We ran SCC-DFTB (tight binding) on silicon-XII and found that its cell volume per atom is 18.2 Å^3/atom. Measurements on Si (Fd-3m) find a volume of 20.02 Å³/atom (298 K, diffraction).
When TiO2 [P42/nmc] (at 2 GPa) is calculated with PBE, the wavenumber of the lowest-lying optical phonon at the Brillouin zone centre (negative if imaginary) is -76.29 cm^-1.
When Mg2CdZnO4 [#123] is calculated with PBEsol, the cell volume per atom is 10.7 Å^3/atom.
When AlMoRuAu [F-43m] (at 2 GPa) is calculated with SCAN, the DOS within ~0.2 eV of EF is 0.696 states/eV per atom and the average band velocity magnitude at EF is 2.351 10⁵ m/s.